DFT results

Compound & Space group & Method & Remark & Highest-frequency Γ mode without LO–TO splitting [1/cm] & lab value \\
\hline
Si3C2Ge & I-4m2 & DFT-PBEsol & without LO-TO splitting & 739 & - \\
YScN₂ & C2/m & MACE-MPA-0 (machine-learned potential) & without LO-TO splitting & 611 & - \\
Zn2SeTe & P3m1 & PET-OMAD-S (machine-learned potential) & without LO-TO splitting & 210 & - \\
MoPBr & P6₃mc & PBE+D3(BJ) & without LO-TO splitting & 406 & - \\
Al2NP & P3m1 & MACE-MPA-0 (machine-learned potential) & without LO-TO splitting & 642 & - \\
ordered CdS₀.₆Se₀.₂Te₀.₂ & R3m & PET-OMat-S (machine-learned potential) & without LO-TO splitting & 275 & - \\
Ta₂NbC₃ & C2/m & PET-OMAD-S (machine-learned potential) & without LO-TO splitting & 691 & - \\
TiSi₃C₄ & P3m1 & PET-OMAD-S (machine-learned potential) & without LO-TO splitting & 855 & - \\
ordered In₀.₆Ga₀.₄ & I4/mmm & PET-OMat-S (machine-learned potential) & without LO-TO splitting & 115 & - \\
MnFeP2 & Pmn21 & PET-OMat-S (machine-learned potential) & without LO-TO splitting & 430 & - \\
Fe₂SbAsS₂ & P-1 & MACE-MPA-0 (machine-learned potential) & without LO-TO splitting & 396 & - \\
NbVO₄ & I4₁md & MACE-MPA-0 (machine-learned potential) & without LO-TO splitting & 781 & - \\
ordered CsAuBr₁.₅Cl₁.₅ & Fmm2 & PET-OMAD-S (machine-learned potential) & without LO-TO splitting & 319 & - \\
TiNb₂MoN₄ & P-6m2 & PET-MAD-S 1.6 (machine-learned potential) & without LO-TO splitting & 606 & - \\
WMoC & P3m1 & DFT-PBEsol & without LO-TO splitting & 637 & - \\
MoNi & P4/mmm & SevenNet-0 (machine-learned potential) & doubtful: it relaxed to a cell whose proportions differ from the given one's by over 8%; without LO-TO splitting & 219 & - \\
Ag₂CuSn & P2₁/m & SevenNet-0 (machine-learned potential) & without LO-TO splitting & 165 & - \\
CoCuAl₃ & P3m1 & EAM (force field) & without LO-TO splitting & 320 & - \\
PtPdSi₂ & P2₁/m & PET-OMat-S (machine-learned potential) & without LO-TO splitting & 386 & - \\
PbGeO₃ & C2/m & DFT-PBEsol & without LO-TO splitting & 697 & - \\
ZnGeN₂ & R3m & DFT-PBEsol & without LO-TO splitting & 770 & ZnGeN2 (Pna21): highest zone-centre phonon = 785.9 cm⁻¹ (single crystal, polarized micro-Raman) \\
WGeSi & I4mm & PET-OMat-S (machine-learned potential) & without LO-TO splitting & 349 & - \\
TaNbC2 & P-6m2 & MACE-MPA-0 (machine-learned potential) & without LO-TO splitting & 554 & - \\
NbSiC₂ & R3m & DFT-PBE & without LO-TO splitting & 685 & - \\